Computed values

CsLiMn3O6 (space group #5) by PBEsol+U -> net spin moment 0.27 Bohr magnetons per atom
Mn2SSe (space group #156) by SevenNet-0 (machine-learned potential) (remark: not the ground state) -> V/N 24.4 Å3/atom
BP (space group #194) by LDA (remark: without LO-TO splitting) -> highest-frequency Γ mode without LO–TO splitting 995 cm^-1; vs measured: BP (zinc blende, F-43m): highest zone-centre phonon 794 cm⁻¹ (300 K, Raman scattering)
CdI2, sheet, +2% biaxial strain in its plane by PW91 -> average electron effective mass 0.52 mₑ